| Compound | Symmetry | System | Method | Calculated offset of the absorption edge above Eg [eV] | Calculated Kane energy at the minimum direct band gap [eV] | Refractive index at 589 nm | Optical birefringence at 589 nm | measured |
|---|---|---|---|---|---|---|---|---|
| chalcopyrite CdGeP2 | No. 122 | gap: own, wavelength: 589, thickness: 500 | r2SCAN | 0.20 | 4.49 | 3.79 | 0.039 | refractive index = 3.15 (chalcopyrite, at 10600 nm), size of the birefringence = 0.0135 (at 2100 nm, optically positive, prism) |